crystal	space group	system	theory	remark	result	measured
SrTiNb$_{2}$O$_{8}$	C2/m	-	hybrid DFT (HSE06)	without LO-TO splitting	highest optical phonon frequency at Γ 943 1/cm	-
GaVO4	I-4	-	DFT (r2SCAN)	doubtful	directionally averaged hole effective mass (harmonic mean) 5.106 mₑ	-
ScGaN$_{2}$	R$\bar{3}$m	uniaxially strained by +0.8% along [11$\bar{2}$0]	optB86b-vdW	-	cell volume per atom 10.5 Å^3/atom	-
rutile-type ZrO$_{2}$	-	biaxially strained by +2% in the (001) plane	DFT (r2SCAN)	-	cell volume per atom 13.2 Å^3/atom	unstrained ZrO2 (P21/c): volume 11.70 Å³/atom (diffraction)
InB$_{3}$AsBi$_{3}$	Amm2	-	DFT (r2SCAN)	-	ΔH$_{f}$ 0.57 eV/atom	-
Au$_{3}$Li	P4/mmm	cell parameters taken from Au$_{3}$Zn	DFT (r2SCAN)	without LO-TO splitting	highest optical phonon frequency at Γ 366 1/cm	-
Ba2Hg3Ga	Pmm2	-	PET-OMat-S (machine-learned potential)	doubtful: it relaxed to a cell whose proportions differ from the given one's by over 8%	frequency of the lowest Γ-point optical mode (negative values denote imaginary frequencies) 32.60 1/cm	-
SnGe$_{3}$Se$_{2}$Te$_{2}$	Cm	-	SG4	-	ΔH$_{f}$ -0.22 eV/atom	-
LaFeGa$_{5}$	P4/mmm	cell parameters taken from ScFeGa$_{5}$	DFT-PBEsol	without LO-TO splitting	highest optical phonon frequency at Γ 321 1/cm	-
Hf$_{4}$V$_{3}$MoGa$_{4}$	I$\bar{4}$2m	-	DFT (r2SCAN)	-	ΔH$_{f}$ -0.43 eV/atom	-
TiSn$_{2}$Se$_{6}$	C2/m	uniaxially strained by -3.6% along [010]	rVV10	without LO-TO splitting	highest optical phonon frequency at Γ 240 1/cm	-
Cd$_{4}$S$_{2}$SeTe	I$\bar{4}$2m	-	DFT-PBEsol	-	electron effective mass 0.07 mₑ	-
Cu5In	C2/m	+1.5% biaxial strain in the (001) plane	hybrid DFT (HSE06)	-	cell volume per atom 13.8 Å^3/atom	-
InGa4As5	I-4m2	on the lattice of InGa4P5	DFT-PBEsol	-	frequency of the lowest Γ-point optical mode (negative values denote imaginary frequencies) 30.33 1/cm	-
AuSn$_{2}$	I4/mcm	-	HSE12	-	calculated bandgap energy 0.00 eV	AuSn2 (Pbca): band gap 0 eV (a metal, no gap)
NiIn$_{2}$SnBi	P3m1	-	DFT-PBEsol	-	cell volume per atom 24.1 Å^3/atom	-
BaRhCoAs2	F222	-	DFT (LDA)	-	DOS within ~0.4 eV of E$_{F}$ 0.768 states/eV per atom	-
Ta$_{3}$MoAsP$_{3}$	Amm2	-	WC	doubtful: it includes the strain energy of another functional's geometry	ΔH$_{f}$ -0.83 eV/atom	-
Cs$_{2}$K$_{2}$ZnSb$_{2}$	R$\bar{3}$m	-	DFT-PBEsol	-	frequency of the lowest Γ-point optical mode (negative values denote imaginary frequencies) 25.66 1/cm	-
Lu2InGaN4	Amm2	-	optB88-vdW	-	cell volume per atom 15.5 Å^3/atom	-
WTe2	C2/m	-	DFT (LDA)	doubtful: it includes the strain energy of another functional's geometry	ΔE relative to R3m -16.98 meV atom⁻¹	-
Ga$_{2}$Al$_{2}$N$_{3}$Sb	Cmm2	-	r²SCAN+D4	-	DOS within ~0.2 eV of E$_{F}$ 0.284 states/eV per atom	-
rhombohedral MnNa3H6	R-3, no. 148	(11-20) in-plane biaxial strain of -3.6%, no out-of-plane cell relaxation	DFT (LDA)	-	largest local magnetic moment (spin contribution) 2.327 μ_B	-
SiSeSF$_{5}$	Cm	-	rVV10	-	ΔH$_{f}$ -2.19 eV/atom	-
Be$_{2}$Zn$_{2}$TeSe$_{3}$	Pm	-	DFT (r2SCAN)	-	minimum distance from Se to its nearest neighbors 2.263 angstrom; longest Se–neighbour distance in the first coordination sphere 2.487 angstrom	-
Sn$_{3}$Si$_{11}$	I$\bar{4}$m2	-	PET-OMat-S (machine-learned potential)	-	cell volume per atom 23.3 Å^3/atom	-
SnPb3C2Ge2	Pmm2	-	rMS-RPBEl	-	DOS within ~0.2 eV of E$_{F}$ 0.268 states/eV per atom	-
RbYIn$_{2}$I$_{6}$	R3	-	PET-MAD-S 1.6 (machine-learned potential)	without LO-TO splitting	highest optical phonon frequency at Γ 148 1/cm	-
K$_{2}$TlAsBr$_{6}$	R3	-	SevenNet-l3i5 (machine-learned potential)	without LO-TO splitting	highest optical phonon frequency at Γ 150 1/cm	-
rock-salt PbSe	Fm$\bar{3}$m	biaxially strained by +2.4% in the (110) plane	DFT-PBEsol	-	calculated density 8.115 g/cm^3; mean nearest-neighbour distance 3.062 angstrom; minimum distance from Se to its nearest neighbors 3.062 angstrom; longest Se–neighbour distance in the first coordination sphere 3.125 angstrom; perpendicular strain ε$_{⊥}$ along the (110) normal -1.728 %	unstrained PbSe (clausthalite, Fm-3m): density 8.269 g/cm³ (X-ray)
Ti$_{4}$CoSi	I422	-	DFT (r2SCAN)	-	ΔH$_{f}$ -0.41 eV/atom	-
ScInCl$_{4}$Br$_{2}$	C2	-	rVV10	-	G$_{VRH}$ 8.54 GPa; E$_{Hill}$ 22.10 GPa; largest normal-mode wavenumber at the simulation cell's Brillouin-zone center 299.1 1/cm; mixing enthalpy with respect to C2/m ScCl$_{2}$Br and C2/m InCl$_{2}$Br 10.35 meV atom⁻¹; Hill-averaged Poisson ratio 0.295	-